Computed values

* MgBaSi3 [I-4m2]: HSE06 formation enthalpy -0.14 eV atom⁻¹
* In2Zn2CdO6 [R3m]: LDA+U theoretical minimum direct band gap 0.623 eV
* SbGaSO6 [P312]: r²SCAN volume 10.9 A^3/atom
* BeMgSe2 [Pmc2_1]: PET-OMat-S+D3(BJ) (machine-learned potential) mixing energy relative to MgSe and BeSe in the P63mc structure 54.61 meV per atom
* Mg3Sn3Se5Te [P3m1]: LDA (remark: doubtful) directional harmonic mean hole mass ⟨1/mh*⟩⁻¹ 0.514 m0
* AlInSbBi [Pmm2], -2.4% (010) biaxial strain, out-of-plane dimension fixed: PBEsol min. optical phonon freq. at Γ (imag. as negative) 19.89 cm-1
* B3 MgO: BLYP energy difference ΔE vs. the rock salt (B1) structure 44.20 meV per atom
* SnZnBa2 [Fm-3m]: HSE12+SOC theoretical E_gap 0.20 eV
* InRh2Fe [P4/mmm], -3% uniaxial strain parallel to [100]: AM05 mean density of states in a window of roughly ±0.2 eV centred on EF 0.885 states/eV per atom, average band velocity magnitude at EF 2.326 10⁵ m/s, spin polarisation near the Fermi level -66.00 %, largest atomic spin magnetic moment 3.174 μB
* LaPtGe2Si [I4mm]: PBEsol resistivity ρ at 300 K 18.5 uOhm cm
* CuY2Mg [P4/mmm]: HISS mean density of states in a window of roughly ±0.2 eV centred on EF 0.490 states/eV per atom, average band velocity magnitude at EF 5.211 10⁵ m/s
* SrPdO3 [C2/m], +2% biaxial strain in the (010) plane: SOGGA11 theoretical E_gap 1.41 eV
* Al3Ga3Sb5As [P3m1]: r²SCAN ρ_calc 4.807 g cm⁻³, average distance from each atom to its closest neighbor 2.608 Å, lattice parameter a 4.280 Å, lattice parameter c 21.20 Å, average distance from the Sb site to its 4 nearest neighbors 2.648 Å
* TiGa3AlO8 [Cm]: r²SCAN εs 27.4
* Al4TiSc [F-43m]: r²SCAN theoretical E_gap 0.00 eV
* CoRhTa [P6_3/mmc]: HSE06 (remark: without LO-TO splitting) ω_max(Γ) 249 cm-1
* GaYF6 [Fm-3m], (001) biaxial strain, ε = -1%: r²SCAN min. optical phonon freq. at Γ (imag. as negative) -69.87 cm-1, mean clamped-ion dielectric constant 1.969, n∞ (orientational average) 1.403, extraordinary minus ordinary refractive index 0.001
* NiCo3Rh2Ti2 [Fmmm], +2.4% uniaxial strain parallel to [001]: PET-MAD-S 1.6 (machine-learned potential) volume 12.2 A^3/atom
* Al3Ni2Pt [P4/mmm]: PBEsol (remark: without LO-TO splitting) ω_max(Γ) 359 cm-1
* Al6P3AsSb2 [P3m1]: mBEEF directional harmonic mean hole mass ⟨1/mh*⟩⁻¹ 0.313 m0
* Zn2Cu4Y [I4/mmm], (001) biaxial strain, ε = +0.75%: r²SCAN min. optical phonon freq. at Γ (imag. as negative) 99.45 cm-1
* In2CdO4 [P-42m]: PBEsol volume 17.3 A^3/atom [experiment: In2CdO4 (Fd-3m): volume 13.75 Å³/atom (diffraction)]
* Zn2CdMg2O5 [R-3m]: DD-r2SCANH theoretical minimum direct band gap 4.042 eV
* HgRu3SiGe [I4/mmm]: HSE06 theoretical E_gap 0.00 eV
* Al4HfTiO10 [Amm2]: HSE06 volume 10.6 A^3/atom
* ZnPd2Ni [Fm-3m]: WC formation enthalpy -0.26 eV atom⁻¹
* Zn3Au4Ti [P4/mmm]: optB86b-vdW formation enthalpy -0.27 eV atom⁻¹
* Cs2KZrOBr5 [I4mm]: r²SCAN formation enthalpy -2.20 eV atom⁻¹
* AgP2 [P2_1/c], +2% (100) biaxial strain, out-of-plane dimension fixed: r²SCAN average distance from each atom to its closest neighbor 2.319 Å, distance from phosphorus to the closest atom in its first coordination shell 2.215 Å, d_max from P to its first coordination shell 2.711 Å
* LaCaAsSe [R3m]: r²SCAN formation enthalpy -2.02 eV atom⁻¹
* Ir5Si [Cmmm], in the Co5Si lattice: PBEsol average distance from each atom to its closest neighbor 2.415 Å, average distance from the Ir site to its 12 nearest neighbors 2.445 Å
* Zn4Ag3Pt [P4/mmm]: HSE06 theoretical E_gap 0.00 eV